DFT results

Formula  Symmetry  Case  Method  Volume [Å³/atom]  experimental value
rhombohedral BiFeLa3  R3m, rhombohedral  -  DFT-PBEsol  28.0  -
chalcopyrite InCuS2  I-42d, tetragonal  -  DFT-PBEsol  20.8  volume = 21.20 Å³/atom (diffraction)
monoclinic ZnN6  P2_1/c, monoclinic  +1% biaxial strain in the (001) plane  rVV10  14.0  -
HgInAsSe  R3m  -  DFT-r2SCAN  29.1  -